At the MACE-MPA-0 (machine-learned potential) level, high tridymite (SiO2) (P = 2 GPa) shows an average volume per atom of 17.1 Å³/atom. In the lab, SiO2 (P63/mmc) at ambient pressure shows a volume of 15.23 Å³/atom (diffraction).